lutetium nickel borocarbide (I4/mmm, No. 139) (+1.5% axial strain in the [001] direction) was studied in PBEsol, where its average volume per atom equals 10.3 Å³ per atom. ordered Hf0.5Zr0.5O (P321, No. 150) was studied in OFR2, where its average volume per atom equals 12.4 Å³ per atom. purple plague (AuAl2) (Fm-3m, No. 225) (ε_biax = -0.5% in the (111) plane) was studied in SCAN, where its average volume per atom equals 17.7 Å³ per atom. As measured, unstrained AuAl2 (Fm-3m) has a volume of 18.00 Å³/atom (diffraction). Within r2SCAN, ScIn3AlN5 (R3m, No. 160) is found to have an average volume per atom of 14.3 Å³ per atom.